PdV2Se6 in C2/m by rev-vdW-DF2 => E<sub>f</sub> -0.55 eV/atom
HfZr<sub>3</sub>Se<sub>6</sub>Te<sub>2</sub> in P3m1, #156 by HSE06+D3(BJ) => N(E) within ~0.4 eV of E<sub>F</sub> 0.122 states/eV per atom
titanium cobalt nickel germanide TiCoNi<sub>2</sub>Ge<sub>2</sub> in P4mm, #99 by GGA-PBEsol => E<sub>f</sub> -0.35 eV/atom
B-Ta<sub>2</sub>O<sub>5</sub>, under biaxial strain of -1% in the (100) plane by GW (G₀W₀@HSE06) => calculated minimum vertical band gap 5.286 eV; vs expt.: unstrained Ta2O5 (Amm2): band gap 4.0 eV (powder, diffuse reflectance)
lanthanum titanium boride LaTi<sub>2</sub>B<sub>2</sub> in I4/mmm, #139 by TM => V/N 16.6 Å³ per atom
calcium carbide CaC<sub>2</sub> in I4/mmm, #139 by PET-OMAD-S (machine-learned potential) => V/N 15.4 Å³ per atom; vs expt.: CaC2 (P-1): volume 16.32 Å³/atom (diffraction)
InGa<sub>4</sub>P<sub>3</sub>Sb<sub>2</sub> in Imm2, #44, ε = +1.6% along [001], all other strain components zero by N12 => calculated band gap 0.00 eV
intermetallic Ta<sub>3</sub>NbMo<sub>2</sub> in I4/mmm, #139, under biaxial strain of -0.5% in the (001) plane by MACE-MPA-0 (machine-learned potential) => energy difference ΔE with respect to the unstrained lattice 1.139 meV per atom, average in-plane normal stress (+ tensile, − compressive) -2.132 GPa